Calculated properties

ordered GaSe0.875S0.125 (space group Pm) / LDA / electron band mass: 0.12 m0
TiRhCu2Al8 (space group P422) / PBEsol / mean atomic volume: 15.5 Å³ per atom
In3AlP4 (space group P-43m), +2.4% biaxial strain in the (001) plane / r2SCAN (remark: without LO-TO splitting) / highest-frequency Γ mode without LO–TO splitting: 382 cm-1
ordered W0.5Mo0.5Te2, two-dimensional (2D) nanosheet, +2% biaxial strain in its plane / HSE06@PBE / theoretical energy band gap: 1.45 eV
GeNb2O6 (space group R3) / RPBE (remark: doubtful: it includes the strain energy of another functional's geometry) / formation enthalpy: -2.16 eV atom⁻¹
Nb3RuCN2 (space group I4mm), at 6 GPa / LAK / mean density of states in a window of roughly ±0.2 eV centred on EF: 0.505 states/eV per atom
Sn2CGe (space group P-4m2), at 1.5 GPa / r2SCAN / theoretical energy band gap: 0.00 eV
Fe3Co3Zn2C2 (space group P4mm), -1% biaxial strain in the (001) plane / PBEsol / theoretical energy band gap: 0.00 eV
InSbS3, two-dimensional (2D) nanosheet, on the lattice of BiSbS3 / PBE (remark: doubtful) / electron affinity χ: 5.43 eV
Ru2CoNiSi8 (space group P2/m) / r2SCAN / unit-cell parameter a: 6.545 Å / b-axis lattice constant: 3.801 Å / c lattice constant: 6.977 Å / calculated density: 5.477 g/cm3 / average nearest-neighbor distance: 2.314 Å / β (conventional cell): 108.0 °
IrNi3Si4 (space group Pm) / PET-OMat-S (machine-learned potential) / bulk elastic modulus: 176 GPa
MnFeCoNi (space group Pmm2) / PBEsol (remark: not the ground state) / formation enthalpy: 0.02 eV atom⁻¹
TiVO3 (space group R3c), -2% biaxial strain in the (10-10) plane / PET-OMat-S+D3(BJ) (machine-learned potential) / mean atomic volume: 10.4 Å³ per atom
PdNi6 (space group Immm), +0.8% biaxial strain in the (010) plane / PET-OMat-S (machine-learned potential) / mean atomic volume: 11.5 Å³ per atom
Ga7P4Sb3 (space group Cm), Cm order with 48% unlike pairs / PBE+D4 (remark: doubtful: it includes the strain energy of another functional's geometry) / formation enthalpy: -0.21 eV atom⁻¹
ordered Cd0.5Zn0.5Te (space group P-4m2), -3% biaxial strain in the (001) plane / PW91 / harmonic mean of the directional hole effective masses: 0.151 m0 / elastic strain energy: 9.546 meV/atom / mean in-plane stress (negative in compression): -1.605 GPa
Sr2HfRuO6 (space group I4/m) / LAK / mean density of states in a window of roughly ±0.2 eV centred on EF: 0.295 states/eV per atom / electron spin polarization in an energy window around EF: -100 % / largest atomic spin magnetic moment: 1.433 μ_B
MnNbSi2 (space group P21) / PET-OMat-S (machine-learned potential) / mean atomic volume: 14.2 Å³ per atom
TiNiSi4 (space group Amm2), at 8 GPa / PBE / distance from Ni to its farthest first-shell neighbor: 2.672 Å / ΔV/V0: -5.967 %
CaCdO2 (space group P4/mmm), +2.4% biaxial strain in the (001) plane / LDA / minimum optical phonon frequency ω_min at the Γ point (imaginary modes negative): 125.2 cm-1
pilsenite (Bi4Te3) (space group R-3m), +1.5% biaxial strain in the (0001) plane / SevenNet-0+D3(BJ) (machine-learned potential) / mean atomic volume: 34.0 Å³ per atom; vs experiment: unstrained Bi4Te3 (R-3m): volume 34.22 Å³/atom (diffraction)
Sc2GeHfO7 (space group Cm) / LDA / theoretical direct band gap: 4.632 eV
titanium orthosilicate (space group P63mc), +1% biaxial strain in the (0001) plane / HSE06 / theoretical direct band gap: 5.724 eV
ordered Hf0.5Zr0.5O2 (space group Cmmm) / GW (G0W0 from PBE) / theoretical direct band gap: 5.210 eV